Calculated properties

Compound & Symmetry & Theory & E$_{form}$ [eV atom⁻¹] & measured \\
\hline
Rb$_{3}$Sb$_{2}$Br$_{9}$ & P$\bar{3}$m1, trigonal & PBEsol & -1.13 & - \\
α-phosphorus sesquisulfide & - & r²SCAN+D3 & -0.15 & formation enthalpy = -154.4 kJ/mol (orthorhombic, 298 K) \\
Ru2VSi & Fm-3m & r²SCAN+rVV10 & -0.65 & - \\
C40 niobium disilicide & P6$_{2}$22, hexagonal & OFR2 & -0.52 & formation enthalpy = -161 kJ/mol (give or take 0.017, at 298 K) \\
CoGa2O4 & Imma & PBEsol & -1.56 & - \\
Ba$_{2}$V$_{2}$Te$_{2}$O$_{11}$ & P2$_{1}$/m, monoclinic & PBE & -2.18 & - \\
CdTe (cadmium telluride) & - & HSE06 & -0.60 & formation enthalpy = -102 kJ/mol (298 K) \\
penroseite (nickel diselenide) & - & vdW-DF2 & -0.17 & formation enthalpy = -108.9 kJ/mol (298 K, quoted from Gmelin's Handbook of Inorganic Chemistry) \\
trigonal lithium hexafluorozirconate & - & r²SCAN & -3.69 & - \\
GdRu$_{2}$ & P6$_{3}$/mmc, hexagonal & r²SCAN & -0.26 & formation enthalpy = -65.1 kJ/mol (powder, direct synthesis calorimetry) \\
RhGa$_{3}$ & P4$_{2}$/mnm, tetragonal & PBE & -0.42 & formation enthalpy = -179 kJ/mol, or -0.465 eV per atom (by direct synthesis calorimetry) \\
α-Ta2C & P-3m1 & PBE & -0.61 & formation enthalpy = -197.6 kJ/mol, or -0.6827 eV/atom (α, hexagonal, 298 K) \\